Simulation summary

compound & symmetry & case & observed & theory & remark & result \\
\hline
Ga$_3$BP$_4$ & P$\bar{4}$3m & - & - & PBEsol & - & electron effective mass 0.28 m_e \\
PbPSe$_3$ & P2$_1$/c & I substitutional on Se (ISe) (site 1 of 3), 1 in every 24 substituted & - & WC & doubtful: it includes the strain energy of another functional's geometry & substitution energy E$_{sub}$ 0.5 eV \\
ScVGe$_4$ & F222 & - & - & SevenNet-0 (machine-learned potential) & - & minimum optical phonon frequency ω$_{min}$ at the Γ point (imaginary modes negative) 67.64 cm^-1 \\
VReS4 & P-6m2 & Sb substituting for S (next to 3 Re), 25% Sb & - & PBE & - & electronic DOS in a window of about ±0.4 eV centered on the Fermi energy 0.401 states/eV per atom; spin polarization around the Fermi energy -19.55 %; net magnetic moment of the simulation cell (spin only) 0.530 Bohr magnetons; highest spin magnetic moment among all atomic sites 0.626 Bohr magnetons \\
ordered Mg$_{0.4}$Zn$_{0.6}$Te & Cm & In substitutional on Zn (InZn) (site 3 of 3), 1 in every 9 substituted & - & LDA & doubtful: it includes the strain energy of another functional's geometry & substitution energy E$_{sub}$ 0.9 eV \\
LaIrP & I41md & - & a = 4.149, c = 14.278 Å (X-ray diffraction) & r²SCAN & - & a 4.167 Å; lattice parameter c 14.27 Å; calculated density 9.705 g/cm³; average nearest-neighbour interatomic distance 2.628 Å; minimum atomic pair distance r$_{min}$ 2.390 Å \\
HfZr$_3$C$_3$N & R3m & neutral Hf-on-Zr antisite (HfZr) (site 1 of 3), 32-atom supercell, elemental reference states & - & r²SCAN & - & defect formation enthalpy ΔH$_f$ -0.2 eV \\
CuAu$_7$ & Fm$\bar{3}$m & - & - & PBE & - & electronic DOS in a window of about ±0.4 eV centered on the Fermi energy 0.318 states/eV per atom; polycrystalline shear modulus in the Voigt-Reuss-Hill approximation 25.82 GPa; Young's modulus (Voigt–Reuss–Hill average) 72.99 GPa; elastic constant C$_{11}$ 160.6 GPa; elastic constant C$_{12}$ 130.6 GPa; elastic constant C$_{44}$ 37.17 GPa \\
ordered TiGe$_{0.5}$Si$_{1.5}$ & P2 & As substitutional on Ge (AsGe) (site 1 of 2), 1 in every 6 substituted & - & r²SCAN & - & a 4.833 Å; b lattice parameter 8.334 Å; lattice parameter c 4.921 Å; average bond length at the dopant site (10 nearest neighbors) 2.713 Å; ΔV$_{atom}$/V$_{atom}$ -0.070 % \\
rhombohedral Sb & - & neutral Sb vacancy (VSb), 32-atom supercell at -2% equibiaxial strain parallel to (0001), pure elements as reservoirs & Sb (rhombohedral, R-3m): vacancy formation energy = 1.4 eV & PBEsol & - & defect formation enthalpy ΔH$_f$ 1.2 eV \\
SrNiO$_2$ & Cmcm & (001) facet, thickness t = 3.7 Å & - & PBEsol & - & surface energy σ 1.1 J/m2 \\
β-Sn3N4 & P63/m & (0001) surface, 3.5 Å film & Sn3N4 (Fd-3m): ionisation energy = 5.9 eV (film) & PBE & - & IP 6.1 eV \\